Calculated properties

DFT-r2SCAN run on Cs2SrCdCl6 (Fm-3m), -1.6% biaxial strain in the (110) plane finished: cell volume per atom = 32 A^3/atom
r2SCAN+SOC run on RaCaSe2 (radium calcium selenide) (R-3m, no. 166) finished: cell volume per atom = 33 A^3/atom
DFT-r2SCAN run on Li2Ta2SeS3 (P3m1, no. 156), +1.5% uniaxial deformation along [1-100] finished: cell volume per atom = 16 A^3/atom
DFT (LDA) run on ullmannite-type IrBiS finished: cell volume per atom = 19 A^3/atom
DFT-PBEsol run on ZrCuGa intermetallic (P-6m2, no. 187) finished: cell volume per atom = 16 A^3/atom
DFT-PBEsol run on YNiAuZn (R3m) finished: cell volume per atom = 18 A^3/atom
PET-OMAD-S (machine-learned potential) run on Mg4SnGeO8 (F-43m, no. 216) finished: cell volume per atom = 11 A^3/atom
PET-MAD-S 1.6 (machine-learned potential) run on RaSrSTe (R3m, no. 160), +3% uniaxial deformation along [0001] finished: cell volume per atom = 37 A^3/atom
DFT-r2SCAN run on FrAlTe2 (francium aluminum telluride) (P6_3/mmc, no. 194) finished: cell volume per atom = 35 A^3/atom
DFT-PBEsol run on In5Al intermetallic (C2/m, no. 12) finished: cell volume per atom = 24 A^3/atom
DFT-r2SCAN run on MgZn7O8 (P3m1), +1.5% biaxial strain in the (0001) plane finished: cell volume per atom = 12 A^3/atom
DFT-r2SCAN run on ZnFeSb (P4/nmm) (remark: doubtful: a missing or small moment may come from starting with too little spin, or none) finished: cell volume per atom = 16 A^3/atom
rVV10 run on alpha-bismuth(III) telluride, -3% uniaxial deformation along [11-20] finished: cell volume per atom = 36 A^3/atom [measured: unstrained Bi2Te3 (R-3m): volume 33.95 Å³/atom (diffraction)]
PBEsol+D3(BJ) run on Na7LiO4 (sodium lithium oxide) (P-43m, no. 215) finished: cell volume per atom = 13 A^3/atom
SevenNet-l3i5 (machine-learned potential) run on Ta2MoCN2 (Ama2) finished: cell volume per atom = 12 A^3/atom
DFT-r2SCAN run on Mg4STe3 (Cm) finished: cell volume per atom = 31 A^3/atom